DFT (PBEsol) run on InFe3O6 [R3] finished: lattice parameter a = 5.135 Å, c-axis length = 13.83 Å, ρ = 5.967 g/cc, average nearest-neighbour interatomic distance = 1.950 Å, smallest first-neighbour distance of oxygen = 1.927 Å, maximum first-shell bond length around oxygen = 2.262 Å
DFT (PBEsol) run on In2GaTe2Se [P3m1], -3% biaxial strain in the (0001) plane finished: lattice parameter a = 4.092 Å, c-axis length = 10.57 Å, ρ = 6.864 g/cc, average nearest-neighbour interatomic distance = 2.910 Å, smallest first-neighbour distance of indium = 2.863 Å, maximum first-shell bond length around indium = 3.055 Å
r2SCAN meta-GGA run on Ru₂Co₂NiSi₁₀ [R3m] finished: lattice parameter a = 3.773 Å, c-axis length = 49.25 Å, ρ = 5.410 g/cc, average nearest-neighbour interatomic distance = 2.330 Å, smallest first-neighbour distance of silicon = 2.247 Å, maximum first-shell bond length around silicon = 2.732 Å
DFT (PBE) run on TaW₄GeSi₉ [I4mm], biaxial ε∥ = -1%, (001) plane finished: lattice parameter a = 3.217 Å, c-axis length = 40.09 Å, ρ = 9.938 g/cc, average nearest-neighbour interatomic distance = 2.627 Å, smallest first-neighbour distance of tantalum = 2.657 Å, maximum first-shell bond length around tantalum = 2.711 Å
DFT (PBE) run on cubic PdSe₂, biaxial ε∥ = -0.5%, (111) plane finished: lattice parameter a = 6.262 Å, ρ = 7.153 g/cc, average nearest-neighbour interatomic distance = 2.495 Å, smallest first-neighbour distance of selenium = 2.431 Å, maximum first-shell bond length around selenium = 2.631 Å, strain perpendicular to the (111) plane = 0.572 % [experiment: unstrained PdSe2 (distorted pyrite-type orthorhombic, Pbca): density = 6.77 g/cm³]
DFT (PBEsol) run on NbMo3C2N2 [P3m1], -1.6% uniaxial strain along [11-20] finished: lattice parameter a = 2.888 Å, c-axis length = 11.39 Å, ρ = 8.825 g/cc, average nearest-neighbour interatomic distance = 2.161 Å, smallest first-neighbour distance of carbon = 2.137 Å, maximum first-shell bond length around carbon = 2.237 Å
DFT (PBE) run on Pb₂TiNbO₆ [P4/mmm], at a pressure of 10 GPa finished: lattice parameter a = 5.590 Å, c-axis length = 3.975 Å, ρ = 8.705 g/cc, average nearest-neighbour interatomic distance = 2.137 Å, smallest first-neighbour distance of lead = 2.795 Å, maximum first-shell bond length around lead = 2.803 Å
DFT (PBE) run on K₂OsCl₅Br [I4mm] finished: lattice parameter a = 7.095 Å, c-axis length = 10.16 Å, ρ = 3.414 g/cc, average nearest-neighbour interatomic distance = 2.630 Å
DFT (PBEsol) run on InGaO3 [R3c] finished: lattice parameter a = 5.267 Å, c-axis length = 13.81 Å, ρ = 6.984 g/cc, average nearest-neighbour interatomic distance = 1.979 Å, smallest first-neighbour distance of oxygen = 1.945 Å, maximum first-shell bond length around oxygen = 2.252 Å
DFT (PBEsol) run on SrPb [Cmcm], +2% uniaxial deformation along [100] finished: lattice parameter a = 5.139 Å, cell length b = 12.15 Å, c-axis length = 4.586 Å, ρ = 6.841 g/cc, average nearest-neighbour interatomic distance = 3.252 Å, smallest first-neighbour distance of strontium = 3.419 Å [experiment: SrPb (Cmcm): a = 5.018, b = 12.23, c = 4.648 Å (diffraction, on the paper's own axes)]
DFT (PBEsol) run on Fe2CoNi2 [R-3m], -1.5% biaxial strain in the (0001) plane finished: lattice parameter a = 2.425 Å, c-axis length = 30.84 Å, ρ = 9.135 g/cc, average nearest-neighbour interatomic distance = 2.425 Å, smallest first-neighbour distance of iron = 2.425 Å, maximum first-shell bond length around iron = 2.562 Å
DFT (PBEsol) run on Tl₃AsSe₂S [Cm], biaxial ε∥ = +2.25%, (001) plane finished: lattice parameter a = 7.436 Å, cell length b = 9.801 Å, c-axis length = 6.057 Å, ρ = 7.536 g/cc, average nearest-neighbour interatomic distance = 2.641 Å, smallest first-neighbour distance of arsenic = 2.250 Å